* cubic Al4 Mg1 O8 Pb1 (F-43m, No. 216), at the lattice parameters of MgCdAl4O8: PBE0@PBE calculated smallest valence-to-conduction band gap at the same k-point 4.718 eV
* tetragonal Al2 Ca1 Hf1 O6 (P4/mmm, No. 123): MS2 calculated smallest valence-to-conduction band gap at the same k-point 3.108 eV
* Cd2SnO4 (Imma), on the lattice of Zn2SnO4: HSE06@PBE calculated smallest valence-to-conduction band gap at the same k-point 2.422 eV
* tetragonal O4 Sn1 Ti1 (P-4m2, No. 115): r²SCAN calculated smallest valence-to-conduction band gap at the same k-point 2.918 eV
* MgCd2Zn3O6 (R3): HSE06@PBE calculated smallest valence-to-conduction band gap at the same k-point 2.147 eV
* wurtzite InP (P63mc), +2% biaxial strain in the (0001) plane: HSE03 calculated smallest valence-to-conduction band gap at the same k-point 1.226 eV [observed: InP (P63mc): band gap 1.42 eV (nanostructure, 300 K, photoluminescence)]
* B4 magnesia, +0.75% biaxial strain parallel to (0001): PBE+D3 calculated smallest valence-to-conduction band gap at the same k-point 3.037 eV [observed: unstrained MgO (rock salt, Fm-3m): band gap 7.7 eV]
* orthorhombic Li1 Rb2 S4 V1 (Fddd, No. 70): r²SCAN calculated smallest valence-to-conduction band gap at the same k-point 1.855 eV
* GaP (gallium(III) phosphide): PBE calculated smallest valence-to-conduction band gap at the same k-point 1.467 eV [observed: smallest direct gap 2.9 eV (extrapolated to 0 K, photoconductivity)]
* YSc2AlN4 (I4/mmm), -3.6% uniaxial strain along [001]: vdW-DF calculated smallest valence-to-conduction band gap at the same k-point 0.431 eV
* Bi1 Sb1 Te3, atomically thin sheet, isotropic in-plane strain of -1.5%: HSE06@PBE calculated smallest valence-to-conduction band gap at the same k-point 1.389 eV
* K2NaCl3 (P-3m1): GW (G0W0 from PBE) calculated smallest valence-to-conduction band gap at the same k-point 7.858 eV